Calculated properties

Compound & Symmetry & System & Functional & Remark & Result & observed \\
\hline
rock-salt TiN & Fm-3m & (001) surface, 6.4 Å film & WC & - & WF 2.96 eV & TiN (Fm-3m): work function 3.74 eV (approximate value) \\
BN & P-6m2 & V_B⁰ (site 1 of 2), periodic cell with 48 atoms & LDA & - & net spin magnetization integrated over the cell 3 μ_B; largest on-site spin moment 0.661 μ_B & - \\
InTe & P63/mmc & 2D form, layer count 3 & PBE+D3(BJ) & - & mean nearest-neighbour distance 2.825 Å; thickness excluding van der Waals radii 23.14 Å; mean layer spacing 8.771 Å & - \\
KNi2Se2 & I4/mmm & (100) surface plane, 5.8-Å-thick slab & BLYP & - & WF 3.33 eV & - \\
GaAl3O6 & R-3 & - & HSE06@PBE & - & calculated Eg 6.37 eV & GaAl3O6 (alloy, R-3c): band gap 7.88 eV (film, XPS energy-loss onset) \\
rutile GeO2 & P42/mnm & (110) surface plane, 15.6-Å-thick slab & PBEsol & - & ionization potential (IP) 7.81 eV & - \\
InGaN2 & P3m1 & In_Ga⁰, relative to the pure elements, supercell of 36 atoms & PBEsol & - & energy of formation 0.90 eV & - \\
GaSn & P63/mmc & (10-10) surface plane, 7.6-Å-thick slab & LDA & doubtful: it includes the strain energy of another functional's geometry & surface energy σ 0.59 J m⁻² & - \\